crystal, space group, system, experimental value, theory, result
Ca₂NbN₃(001), "C2/c, no. 15", 7.9 Å film, -, r2SCAN, calculated lowest direct bandgap 2.128 eV
monoclinic ScOF(010), -, 10.2 Å film, -, HSE06, calculated lowest direct bandgap 3.512 eV
BaInTaO₅, -, "film with its surfaces parallel to the (110) planes, about 11 Å thick (on the ordered crystal's own axes), with Pb for the outermost Ba", -, WC, calculated lowest direct bandgap 2.777 eV
Si(010), "P2₁/m, no. 11", "5.8 Å film, hydrogen-capped", "bulk Si (Fd-3m): smallest direct gap 3.43 eV (0 K, at zone centre)", HSE06, calculated lowest direct bandgap 3.125 eV; surface energy referenced to the bulk and molecular H₂ 0.063 J m⁻²
ordered Ga₀.₅Al₀.₅As₀.₅Sb₀.₅(110), "Pmc2₁, no. 26", 14.4 Å film, -, WC, calculated lowest direct bandgap 0.864 eV
ordered InSe₀.₅S₀.₅, "P6₃mc, no. 186", "atomically thin sheet, 1 layer", -, HISS, calculated lowest direct bandgap 2.971 eV; harmonic average of the effective mass of holes over crystal directions 4.061 m₀
TiSnSe4, P2/c, "sheet, 2 layers", -, rVV10, calculated lowest direct bandgap 0.195 eV
Na₂CrO₄(100), "I-42m, no. 121", 11.0 Å film, -, PBEsol, calculated lowest direct bandgap 2.678 eV
SrInBF₆, "P1, no. 1", "atomically thin sheet, 2 layers", -, HSE06, calculated lowest direct bandgap 2.821 eV
CaGe2As2, R-3m, "sheet, 1 layer", -, HSEsol, calculated lowest direct bandgap 1.559 eV
ordered In₀.₄Ga₀.₄Al₀.₂N(100), "C2, no. 5", 11.1 Å film, -, PBEsol, calculated lowest direct bandgap 0.551 eV
K₅AuI₄, "I4/mmm, no. 139", -, -, HSE06, calculated lowest direct bandgap 3.616 eV; harmonic average of the effective mass of holes over crystal directions 4.569 m₀
Ba₂GeO₂Te₂(110), "P2₁/m, no. 11", 9.3 Å film, -, r2SCAN, calculated lowest direct bandgap 1.193 eV
Ca₂AgAuAs₂(11-20), "P-6m2, no. 187", 6.6 Å film, -, MS0, calculated lowest direct bandgap 0.177 eV
ScHfTaO₆(100), "P4₂nm, no. 102", 9.6 Å film, -, LDA, calculated lowest direct bandgap 3.482 eV
BaTeO₄, "P2₁/c, no. 14", -, -, sX-LDA, calculated lowest direct bandgap 4.100 eV
ZrSe2, R-3m, "sheet, 4 layers", bulk ZrSe2 (P-3m1): smallest direct gap 1.61 eV, r2SCAN+D3(BJ)-ATM, calculated lowest direct bandgap 1.403 eV
ordered Sc₀.₄In₀.₂Al₀.₄N(010), "Imm2, no. 44", 6.6 Å film, -, HSE06, calculated lowest direct bandgap 2.700 eV
Li₃Ba₂NbN₄(001), "C2/c, no. 15", 19.1 Å film, -, HSE06, calculated lowest direct bandgap 2.383 eV
Ba₂PN₃(001), "P-1, no. 2", 18.8 Å film, -, r2SCAN, calculated lowest direct bandgap 2.081 eV
Pb₄SnSSe₄(100), "I4/m, no. 87", 4.8 Å film, -, HSE06, calculated lowest direct bandgap 0.857 eV
chalcopyrite ZnSnN₂(110), -, 10.0 Å film, -, HSE12, calculated lowest direct bandgap 1.789 eV
AuCoS₂, "R-3m, no. 166", -, -, HSE12s, calculated lowest direct bandgap 3.067 eV
Pb₃O₄, "Pbam, no. 55", -, -, HISS, calculated lowest direct bandgap 3.100 eV